Calculated properties

InTeI in P2_1/c, #14 by r²SCAN+D3(BJ) => calculated band gap 1.35 eV
Al2TaNbN4O2 in P1, -1.6% uniaxial strain along [100] by PBE => mean electron mass 3.65 electron masses
AgCuPdSb in F-43m by LAK => volume 18.2 Å³ per atom
CaReH9 in P63/mmc by PBEsol => hole mass (harmonic mean over directions) 0.514 m_e
ordered W0.5Mo0.5O3, nanosheet by RPBE (remark: doubtful) => work function 7.68 eV
SnTiBa2O6 in P4mm, #99 by PBE => volume 14.1 Å³ per atom
InSc2C in P6_3/mmc, #194 by PBEsol => density of states within about 0.2 eV of the Fermi level 0.538 states/eV per atom
Co2PtPd in Pmmm, no spin by r2SCAN => volume 12.7 Å³ per atom
In6PAs3Sb2 in P3m1, +1.2% biaxial strain in the (0001) plane by SevenNet-0 (machine-learned potential) => energy relative to the unstrained cell 1.581 meV/atom, mean in-plane stress, positive in tension 0.847 GPa
ReMoS2Se2 in P-6m2, #187, under uniaxial strain of -1.5% in the [11-20] direction by PBE+D3(BJ) => density of states within about 0.2 eV of the Fermi level 0.349 states/eV per atom, energy relative to the unstrained cell 2.400 meV/atom, uniaxial stress, positive in tension -2.915 GPa
Mo2Ni in I4/mmm, #139, cell parameters taken from TiMo2 by PBEsol => density of states within about 0.2 eV of the Fermi level 1.630 states/eV per atom, Drude plasma energy (mean over directions) 4.161 eV, Drude plasma energy (in the basal plane) 4.034 eV, Drude plasma energy (along c) 4.403 eV, resistivity times mean free path, ρλ (mean over directions) 8.581 10⁻¹⁶ Ω m², resistivity times mean free path, ρλ (in the basal plane) 8.366 10⁻¹⁶ Ω m²
Ta4CrC5 in R-3m by WC => calculated band gap 0.00 eV
rutile SnO2 in P42/mnm by r2SCAN => mean electron mass 0.22 electron masses [observed: electron mass = 0.24 m_e (rutile)]
Ni4Pd8PtCo3 in R3m, #160, P = 4 GPa by PBEsol => change in volume -1.761 %
HfSnSc2O6 in R-3, #148, P = 3 GPa by r2SCAN => volume 13.7 Å³ per atom
Ag4CuAl5 in P-6m2, -2.25% uniaxial strain along [0001] by PET-MAD-S 1.6 (machine-learned potential) => volume 15.8 Å³ per atom
Nb2HfN3 in P4/mmm, #123, P = 1.5 GPa by PET-OMAD-S (machine-learned potential) => volume 10.8 Å³ per atom
Ni2AgCu in Fm-3m by PBEsol (remark: doubtful) => density of states within about 0.2 eV of the Fermi level 1.230 states/eV per atom, spin polarisation near the Fermi level -49.76 %
Mg7Li in P-6m2, #187, biaxially strained by -0.5% in the (0001) plane by AM05 => density of states within about 0.2 eV of the Fermi level 0.387 states/eV per atom, energy relative to the unstrained cell 0.348 meV/atom, mean in-plane stress, positive in tension -0.439 GPa
AlBiLa2O6 in I4/m, #87 by PET-OMat-S (machine-learned potential) (remark: without LO-TO splitting) => top optical phonon 691 cm⁻¹
VMoSe4 in P-6m2, #187 by HSE06 => largest spin moment on one atom 1.270 μB
PtRhRu2 in P3m1, #156 by revTPSS (remark: doubtful: the k-mesh, or the interpolation on it, may be too coarse) => density of states within about 0.2 eV of the Fermi level 1.205 states/eV per atom
Zn2MgO3 in P3m1, #156, ordering with P3m1 symmetry, 33% of pairs unlike by r2SCAN => calculated band gap 1.79 eV [observed: Zn2MgO3 (alloy, P63mc): band gap = 3.99 eV (film, optical transmission)]
ordered Sn0.25Ge0.375Si0.375 in R3m, #160 by PBE => volume 25.8 Å³ per atom
Pt2NCl in P-4m2, #115 by PBEsol => density 12.19 g/cm³, mean distance to the nearest neighbour 2.120 Å, lattice constant a 3.030 Å, mean distance from the Cl site to its 4 nearest neighbours 2.471 Å
RuNiGa2 in P4/mmm, +3% shear strain between [100] and [001] by PBEsol (remark: doubtful: it includes the strain energy of another functional's geometry) => energy relative to the unstrained cell 3.668 meV/atom
CuI-V by GW (G0W0 from PBE) => calculated band gap 2.36 eV [observed: CuI (zincblende, F-43m): band gap = 3.1 eV]
Sn3S5Se in P3m1, #156, P = 1 GPa by r²SCAN+rVV10 => volume 22.8 Å³ per atom
CrIn2RbF10 in Pmma, #51 by PBE+U => energy of formation -2.94 eV per atom
CrMoW3N5 in P3m1, #156, under uniaxial strain of +0.5% in the [0001] direction by SevenNet-l3i5 (machine-learned potential) => energy relative to the unstrained cell 0.455 meV/atom, uniaxial stress, positive in tension 2.840 GPa
Mn3SnN in Pm-3m by HSE06 => net moment 1.96 μB per atom [observed: Mn3SnN (perovskite, Pm-3m): saturation moment per atom = 0.396 μB (ferromagnetic, per Mn atom)]
ordered GeS0.5Se0.25Te0.25 in Pm, #6 by LDA => calculated band gap 0.33 eV